Simulation summary

At the r2SCAN meta-GGA level, a (001)-oriented cubic InCaF₆ surface in Fm3̄m (12.9 Å thin film) shows a density of states within about 0.2 eV of the Fermi level of 2.051 states/eV per atom.
According to r2SCAN meta-GGA, a (0001)-oriented hexagonal Fe₃As surface in P6₃/mmc (6.3 Å thin film) has a net magnetic moment of 2.20 μB per atom.
At the r2SCAN+SOC level, a Li-on-Hf substitution in tetragonal HfCo₂Si₂ in I4/mmm (site fraction 1/5) shows a substitution energy of 2.09 eV.
At the r2SCAN+SOC level, a neutral Sb-site vacancy (site 1 of 4) in monoclinic AlGa₄InSb₆ in Cm (vs. pure elements, 36 atoms/cell) (remark: doubtful: it includes the strain energy of another functional's geometry) shows a formation energy of 2.70 eV.
According to HSE06 hybrid DFT, an As-on-Sc substitution in thortveitite (Sc₂Si₂O₇) in C2/m (site fraction 1/8) has a calculated widest gap near the Fermi level of 5.356 eV and a calculated gap between filled and empty levels of 5.356 eV.
At the HSEsol level, the (101) surface of AmOCl in P4/nmm (13.6 Å film) shows a net magnetic moment of 2.00 μB per atom.
At the r2SCAN meta-GGA level, rhombohedral Ni₅Pt₃ in R3m shows a net magnetic moment of 0.62 μB per atom.
According to HISS+SOC, a (001)-oriented monoclinic MoTa₂Ge₂Si₄ surface in C2 (6.6 Å thin film) has a work function of 4.21 eV.
At the HSE06 hybrid DFT level, a Cd-on-Ag substitution in tetragonal AlAgSe₂ in P4̄m2 (site fraction 1/8) shows a calculated widest gap near the Fermi level of 1.564 eV and a calculated gap between filled and empty levels of 0.000 eV. In experiments on undoped AlAgSe2 (I-42d), the band gap is 2.55 eV.
At the r2SCAN meta-GGA level, tetragonal Zr₂AsN in P4/mmm shows a density of states within about 0.4 eV of the Fermi level of 0.445 states/eV per atom and a highest zone-centre vibration of the computed cell of 352.4 cm⁻¹.
According to r2SCAN meta-GGA, trigonal TiLi₂N₂ in P3̄m1 has a calculated smallest direct gap of 1.774 eV.
According to rVV10, Ta substituting for Zr (site 2 of 2) in Zr2WMoS8 in Pm (1 in 8) has a substitution energy of 0.58 eV.
At the HSE06 hybrid DFT level, a Cl-on-Br substitution (5-fold site) in orthorhombic FeNa₂Br₄ in Cmmm (Cl doping level: 12.5%) shows a lattice constant a of 8.480 Å, a mean distance from the doped site to its 5 nearest neighbours of 2.797 Å and a change in volume per atom of -2.633 %.
At the DFT (PBEsol) level, a neutral Nb self-interstitial in hexagonal GaInNb₄C₂ in P6̄m2 (periodic cell with 32 atoms) shows a density of states within about 0.4 eV of the Fermi level of 0.409 states/eV per atom.
At the PET-OMAD-S (machine-learned potential) level, tetragonal PdLaGe₂Si in I4mm shows a volume of 19.0 Å³ per atom.
According to r2SCAN meta-GGA, a Ga-on-Al substitution in tetragonal AlZn₂AgS₄ in I4̄2m (site fraction 1/4) has a lattice constant a of 5.543 Å, a lattice constant c of 10.63 Å, a mean distance from the doped site to its 4 nearest neighbours of 2.281 Å and a change in volume per atom of 0.180 %.
At the r2SCAN+SOC level, a neutral Si-site vacancy (site 3 of 3) in tetragonal GaRh₃La₂Si₄ in P4̄m2 (periodic cell with 30 atoms) shows a density of states within about 0.4 eV of the Fermi level of 0.549 states/eV per atom.
At the HSE06 hybrid DFT level, a neutral N-site vacancy in cubic Zn₄P₆N₁₂Se in I4̄3m (vs. pure elements, 46 atoms/cell) shows a formation energy of 4.00 eV.
According to PBEsol+DMFT, SrRu2O6 in P-31m has a largest lasting moment of a d shell in the paramagnet of 0.787 μB and a largest instantaneous moment of a d shell of 1.854 μB.
At the DFT (PBEsol) level, a Zr-on-Nb substitution in rhombohedral NbCsCl₆ in R3̄m (site fraction 1/4) shows a net spin moment of the cell of 0.996 μB and a largest spin moment on one atom of 0.099 μB.
According to HSE06 hybrid DFT, a Cu-on-Hf substitution in tetragonal Hf₂Si in I4/mcm (Cu doping level: 25%) has a density of states within about 0.4 eV of the Fermi level of 0.554 states/eV per atom.
According to HSE06 hybrid DFT, a (001)-oriented orthorhombic AlPdY surface in Pnma (11.5 Å thin film) has a density of states within about 0.2 eV of the Fermi level of 0.543 states/eV per atom.
According to PBEsol+DMFT, alpha-MoFeO₄ has a largest lasting moment of a d shell in the paramagnet of 3.784 μB and a largest instantaneous moment of a d shell of 3.825 μB.
According to r2SCAN+rVV10, orthorhombic InPt₄NiFe₂ in Fmmm (remark: doubtful: it includes the strain energy of another functional's geometry) has a formation energy of -0.34 eV per atom.